Calculated properties

trigonal AlBN2 (space group #156), -0.5% biaxial strain parallel to (0001)
functional: DFT (r2SCAN)
frequency of the lowest Γ-point optical mode (negative values denote imaginary frequencies): 318.2 cm-1
lattice thermal conductivity at 300 K, averaged over x, y and z: 29.70 W/(m K)
phonon thermal conductivity perpendicular to the c-axis at 300 K: 23.89 W/(m K)
c-axis κ_lat at 300 K: 41.32 W/(m K)
directionally averaged lattice thermal conductivity at 300 K without isotope scattering: 29.95 W/(m K)

magnesite (magnesium carbonate), uniaxial strain ∥ [1-100]: -3%
functional: DFT (PBEsol)
frequency of the lowest Γ-point optical mode (negative values denote imaginary frequencies): 208.1 cm-1
lattice thermal conductivity at 300 K, averaged over x, y and z: 16.12 W/(m K)
phonon thermal conductivity perpendicular to the c-axis at 300 K: 16.29 W/(m K)
c-axis κ_lat at 300 K: 15.78 W/(m K)
directionally averaged lattice thermal conductivity at 300 K without isotope scattering: 16.42 W/(m K)
lab value: unstrained MgCO3 (R-3c): thermal conductivity 7.32 W/(m K) (polycrystal, 99% dense, 308 K, steady state); unstrained MgCO3 (magnesite, R-3c): thermal conductivity 5.84 W/(m K) (293 K), thermal conductivity 5.83 W/(m K) (polycrystal, 298 K, average over crystal orientations)

tetragonal BaMnGa2Ge (space group #123), -1.2% biaxial strain parallel to (100)
functional: DFT (PBEsol)
frequency of the lowest Γ-point optical mode (negative values denote imaginary frequencies): 100.9 cm-1

ZrTa2C3 (space group Immm)
functional: DFT (r2SCAN)
frequency of the lowest Γ-point optical mode (negative values denote imaginary frequencies): 119.2 cm-1

cubic Pd2AuSn (space group #225)
functional: MACE-MPA-0 (machine-learned potential)
frequency of the lowest Γ-point optical mode (negative values denote imaginary frequencies): 101.3 cm-1

MgZnRh2N2 (space group P4/mmm)
functional: WC
frequency of the lowest Γ-point optical mode (negative values denote imaginary frequencies): 81.67 cm-1

HfIn2 (space group P4/mmm)
functional: PET-MAD-S 1.6 (machine-learned potential)
frequency of the lowest Γ-point optical mode (negative values denote imaginary frequencies): 71.42 cm-1

monoclinic ordered La2Al2Se0.5S0.5 (space group #12)
functional: SevenNet-l3i5 (machine-learned potential)
frequency of the lowest Γ-point optical mode (negative values denote imaginary frequencies): 69.51 cm-1

TaMoCN (space group R3m)
functional: hybrid DFT (HSE06)
frequency of the lowest Γ-point optical mode (negative values denote imaginary frequencies): 151.4 cm-1

rhombohedral NbMoCN (space group #160), under an applied pressure of 2.5 GPa
functional: hybrid DFT (HSE06)
frequency of the lowest Γ-point optical mode (negative values denote imaginary frequencies): 171.8 cm-1

Ni5Al4Si (space group P4/mmm)
functional: DFT (r2SCAN)
frequency of the lowest Γ-point optical mode (negative values denote imaginary frequencies): 96.44 cm-1

tetragonal Nb2Pd (space group #140)
functional: hybrid DFT (HSE06)
frequency of the lowest Γ-point optical mode (negative values denote imaginary frequencies): 66.05 cm-1

rhombohedral ordered In0.125Ga0.375Al0.5Sb (space group #160)
functional: DFT (r2SCAN)
frequency of the lowest Γ-point optical mode (negative values denote imaginary frequencies): 24.29 cm-1
lattice thermal conductivity at 300 K, averaged over x, y and z: 19.20 W/(m K)
phonon thermal conductivity perpendicular to the c-axis at 300 K: 22.33 W/(m K)
directionally averaged lattice thermal conductivity at 300 K without isotope scattering: 19.51 W/(m K)

rhombohedral Cu5Ge (space group #155)
functional: MACE-MPA-0 (machine-learned potential)
frequency of the lowest Γ-point optical mode (negative values denote imaginary frequencies): 94.19 cm-1

Zn8SeTe7 (space group P-42m)
functional: DFT (r2SCAN)
frequency of the lowest Γ-point optical mode (negative values denote imaginary frequencies): 49.93 cm-1

orthorhombic AuCu2Zn (space group #47)
functional: DFT (PBEsol)
frequency of the lowest Γ-point optical mode (negative values denote imaginary frequencies): 92.95 cm-1
electron-phonon mass enhancement parameter λ: 0.261
electron MFP at 300 K: 18.86 nm

monoclinic ordered SiS0.5Se1.5 (space group #5)
functional: DFT-LDA
frequency of the lowest Γ-point optical mode (negative values denote imaginary frequencies): 68.80 cm-1

Ta2WTi3 (space group Amm2)
functional: EAM (force field)
frequency of the lowest Γ-point optical mode (negative values denote imaginary frequencies): 65.84 cm-1

MoPt3Al2 (space group P4/mmm), on the lattice of MoRu3Al2
functional: DFT (r2SCAN)
frequency of the lowest Γ-point optical mode (negative values denote imaginary frequencies): 87.76 cm-1

monoclinic Sc4CSeS2 (space group #10)
functional: DFT (PBEsol)
frequency of the lowest Γ-point optical mode (negative values denote imaginary frequencies): 135.3 cm-1
electron-phonon mass enhancement parameter λ: 0.295
electron MFP at 300 K: 7.424 nm

cubic K2SnWO6 (space group #225)
functional: DFT (PBEsol)
frequency of the lowest Γ-point optical mode (negative values denote imaginary frequencies): 127.8 cm-1
average ε_∞: 4.798
lattice thermal conductivity at 300 K, averaged over x, y and z: 12.46 W/(m K)
directionally averaged lattice thermal conductivity at 300 K without isotope scattering: 12.65 W/(m K)
directionally averaged long-wavelength refractive index: 2.190
extraordinary minus ordinary refractive index: 0.000

trigonal CaAg2S2 (space group #164)
functional: PET-OMAD-S+D3(BJ) (machine-learned potential)
frequency of the lowest Γ-point optical mode (negative values denote imaginary frequencies): 84.68 cm-1

rhombohedral InAl5P6 (space group #146)
functional: DFT (r2SCAN)
frequency of the lowest Γ-point optical mode (negative values denote imaginary frequencies): 89.50 cm-1

CsRbLi2Hg2S4 (space group Cmm2)
functional: PET-MAD-S 1.6 (machine-learned potential)
frequency of the lowest Γ-point optical mode (negative values denote imaginary frequencies): 32.42 cm-1